First-principles data

EuPdH2 in P4/mmm | r²SCAN | volume 13 Å³ per atom
platinum(II) sulfide (PtS) in P4_2/m | r²SCAN+rVV10 | volume 17 Å³ per atom [lab value: PtS (P42/mmc): volume = 18.36 Å³/atom (diffraction)]
Na4H(OH)3 in Pm | GGA-PBE | energy of formation -1.1 eV per atom
Be2(BO3)(OH) in Pbca | HSE | theoretical least direct gap 7.87 eV
Bi2ONF in Pnma | r²SCAN+D4 | density 9.05 g/cm³ | energy above competing phases 231 meV/atom
ζ-niobium pentoxide | GGA-PBE | density 5.06 g/cm³ | energy above competing phases 22 meV/atom | cohesive energy 6.87 eV/atom [lab value: density = 5.29 g/cm³ (B, X-ray); Nb2O5 (phase not stated): cohesive energy = 6.85 eV per atom (atomization enthalpy at 298 K, from measured heats, thermochemical cycle)]
Ba2OI2 in Ibam | r²SCAN+rVV10 | energy of formation -2.5 eV per atom
Y2Rh2In in P4/mbm | GGA-PBE | density 7.71 g/cm³ | energy above competing phases 33 meV/atom | cohesive energy 5.17 eV/atom | states at Fermi level 0.59 per eV per atom
lithium chloride (LiCl) in P6_3/mmc | GGA-PBE | volume 20 Å³ per atom [lab value: LiCl (Fm-3m): volume = 17.00 Å³/atom (diffraction)]
Cs2ScTlH6 in Fm-3m | HSE | theoretical least direct gap 3.02 eV
ErMgSn in I4/mmm | GGA-PBE | density 6.81 g/cm³ | energy above competing phases -59 meV/atom | states at Fermi level 0.36 per eV per atom
SmAg3(PO4)3 in Fm-3c | r²SCAN (remark: 4f moments left out) | net moment 0.0 μB per atom
KInSn2 in I-42d | HSE | theoretical band gap 0.6 eV
Li3Nd2LuSe4S2 in P-3m1 | r²SCAN | density 5.18 g/cm³
KNaZnSn in Pmmn | HSE | theoretical band gap 0.3 eV
Cs2RbAg3Sb2 in R-3m | r²SCAN | density 5.15 g/cm³ | energy above competing phases 30 meV/atom | cohesive energy 2.38 eV/atom
RbPd2O4 in P2/m | r²SCAN | density 5.23 g/cm³ | energy above competing phases -15 meV/atom | cohesive energy 3.70 eV/atom
rubidium orthoborate (Rb3BO3) in P2_1/m, spin-restricted | GGA-PBE | volume 21 Å³ per atom
KCo4S4 in I4/m | r²SCAN | volume 19 Å³ per atom
ZrNiBi in F-43m | r²SCAN | density 9.81 g/cm³ | cohesive energy 4.58 eV/atom | states at Fermi level 0.65 per eV per atom
Ag2CrS3 in Cmc2_1 | r²SCAN+rVV10 | largest atomic moment 2.00 μB | magnetisation 0.19 T | size of the spin polarisation at Fermi level 100 % | lead of parallel spins over the best other order 8 meV per magnetic atom
Cu3SbI6 in P31m | HSE | theoretical band gap 2.1 eV
Be3Mn3S2O12 in Ia-3d | r²SCAN+U | volume 9 Å³ per atom
K2Cu3GaTe4 in C222 | r²SCAN | theoretical least direct gap 0.55 eV
CsLuCl4 in P2/c | GGA-PBE | density 3.26 g/cm³ | energy above competing phases 27 meV/atom | cohesive energy 4.00 eV/atom
Ac2MnFeO6 in P-1 | HSE | energy of formation -2.7 eV per atom
Li8GdCu in P4mm | r²SCAN | net moment 0.0 μB per atom
CrMoO4 in Pm | r²SCAN+U | volume 11 Å³ per atom
Sc2In3Pb3 in Pmmm | r²SCAN | density 8.74 g/cm³ | energy above competing phases 70 meV/atom | cohesive energy 3.22 eV/atom | states at Fermi level 0.48 per eV per atom
NbMoO5 in P-1 | r²SCAN | largest atomic moment 0.39 μB | magnetisation 0.12 T
Mg2(OH)3Cl in Pm | rev-vdW-DF2 | density 2.27 g/cm³
Cs2Zn3TeS3 in C2/m | r²SCAN+rVV10 | net moment 0.0 μB per atom